DFT results

DD-RSH-CAM+SOC gives Bi<sub>3</sub>InS<sub>6</sub> [R3m, no. 160] a computed smallest direct gap of 0.869 eV.
PBEsol predicts that GaAl<sub>2</sub>PSb<sub>2</sub> [P3m1, no. 156] (remark: without LO-TO splitting) has a top optical phonon of 418 cm-1.
DD-r2SCANH predicts that CsRbPb<sub>2</sub>F<sub>6</sub> [Pm, no. 6] has a computed smallest direct gap of 7.394 eV.
HSE06+D3(BJ) gives TiSnSe4 [C2/m] (+2.4% biaxial strain in the (100) plane) a density of states within about 0.2 eV of the Fermi level of 0.136 states/eV per atom, an energy relative to the unstrained cell of 10.68 meV/atom and a mean in-plane stress, positive in tension of 2.977 GPa.
WC gives ZnSn<sub>3</sub> [I4/mmm, no. 139] (remark: doubtful) a density of states within about 0.2 eV of the Fermi level of 0.468 states/eV per atom and a mean Fermi velocity of 11.69 10⁵ m/s.
PBEsol gives PdFeOTe [P4/nmm, no. 129] (at 4.5 GPa) a net moment of 0.75 μB/atom.
r²SCAN predicts that CdZn3S4 [R3m] (at 3 GPa) has a lowest optical phonon at the zone centre (negative if imaginary) of 37.45 cm⁻¹, a mean electronic relative permittivity of 5.465, a long-wavelength refractive index (mean over directions) of 2.338 and a birefringence (extraordinary less ordinary index) of 0.046.
PBEsol gives LiVCoAl [F-43m, no. 216] (-2.4% biaxial strain in the (001) plane) an energy relative to the unstrained cell of 12.18 meV/atom and a mean in-plane stress, positive in tension of -7.158 GPa.
PBEsol+DMFT predicts that CoTeI [Pmmn, no. 59] has a largest lasting moment of a d shell in the paramagnet of 0.204 μB, a largest instantaneous moment of a d shell of 1.357 μB and a mass enhancement of the quasiparticles of 1.534.
PBEsol predicts that MgZrRhAl [F-43m] has a volume of 16.4 Å³/atom.
r²SCAN predicts that ZnHfAs2 [R-3m] has an energy of formation of -0.51 eV/atom.
r2SCAN+rVV10 gives TiRu<sub>2</sub>RhAl<sub>2</sub> [Cmmm, no. 65] a volume of 13.6 Å³/atom.
r²SCAN predicts that In<sub>4</sub>NSbPAs [Cm, no. 8] (+1.5% uniaxial strain along [010]) (remark: without LO-TO splitting) has a top optical phonon of 497 cm-1.
r²SCAN gives PbZn<sub>4</sub>Se<sub>2</sub>Te<sub>3</sub> [R3m, no. 160] a hole mass (harmonic mean over directions) of 0.327 m_e.
When MgTe (P63mc) is measured, the band gap is 3.49 eV (β, wurtzite, direct). r²SCAN predicts that wurtzite MgTe has a computed band gap of 3.16 eV.
HSE06+D3(BJ) gives AuAlS<sub>2</sub> [Pccm, no. 49] (remark: doubtful: it includes the strain energy of another functional's geometry) an energy relative to the R-3m structure of 101.2 meV/atom.
r2SCAN+D3(BJ) predicts that Na<sub>2</sub>N<sub>2</sub>C<sub>2</sub>SO [Pm, no. 6] (remark: without LO-TO splitting) has a top optical phonon of 2253 cm-1.
optB86b-vdW predicts that MgSn<sub>5</sub>Te<sub>6</sub> [C2/m, no. 12] (remark: doubtful: it includes the strain energy of another functional's geometry) has an energy of formation of -0.40 eV/atom.
PBEsol predicts that Ba<sub>2</sub>ZrMnO<sub>6</sub> [Fm-3m, no. 225] (remark: not the ground state) has a volume of 12.9 Å³/atom.
vdW-DF3-opt2 gives AgZn<sub>2</sub>GaS<sub>4</sub> [I-42m, no. 121] an energy of formation of -0.73 eV/atom.
PET-OMat-S (machine-learned potential) gives ZrTiV<sub>4</sub>Mo<sub>6</sub> [C2/m, no. 12] an energy of formation of -0.02 eV/atom.
r²SCAN predicts that In<sub>4</sub>GaAs<sub>4</sub>Sb [R3m, no. 160] has a lattice constant a of 4.322 Å, a lattice constant c of 53.14 Å, a density of 5.508 g/cm³ and a mean distance to the nearest neighbour of 2.610 Å.
PBEsol predicts that TlHgInCl6 [P312] (remark: without LO-TO splitting) has a top optical phonon of 258 cm-1.
HSE06 predicts that CuAlGaO<sub>4</sub> [Imma, no. 74] has an energy of formation of -1.98 eV/atom.
In experiments on unstrained ZnMoO4 (P2/c), the highest zone-centre phonon is 878 cm⁻¹ (powder, FT-Raman). PBEsol gives ZnMoO4 [P2/c] (-1.5% uniaxial strain along [001]) (remark: without LO-TO splitting) a top optical phonon of 860 cm-1.
r²SCAN gives tetragonal ZrNbRe2 [P4/mmm] (strained +2.25% in shear between [100] and [001]) a density of states within about 0.2 eV of the Fermi level of 0.574 states/eV per atom, a mean Fermi velocity of 5.494 10⁵ m/s, an energy relative to the unstrained cell of 2.537 meV/atom and a shear stress of 2.179 GPa.
r²SCAN gives YPt<sub>6</sub>Sb [P4/mmm, no. 123] a density of 16.99 g/cm³, a mean distance to the nearest neighbour of 2.863 Å, a lattice constant a of 5.734 Å, a lattice constant c of 4.107 Å and a mean distance from the Pt site to its 12 nearest neighbours of 2.879 Å.
HSE06 predicts that V<sub>3</sub>In [Pm-3n, no. 223] has an energy of formation of 0.09 eV/atom.
HSE06 gives Y<sub>2</sub>SSe<sub>2</sub> [C2/m, no. 12] (on the lattice of Sc2SSe2) a computed smallest direct gap of 1.984 eV.
HSE06 predicts that Sn<sub>3</sub>Pb<sub>2</sub>Si<sub>3</sub> [P3m1, no. 156] has an energy of formation of 0.29 eV/atom.
TM predicts that Mg<sub>5</sub>S<sub>4</sub>Te [I-4m2, no. 119] has an energy of formation of -1.32 eV/atom.
HSE06 gives AgCoZnGa [F-43m] (on the lattice of IrCoZnGa) a net moment of 0.40 μB/atom.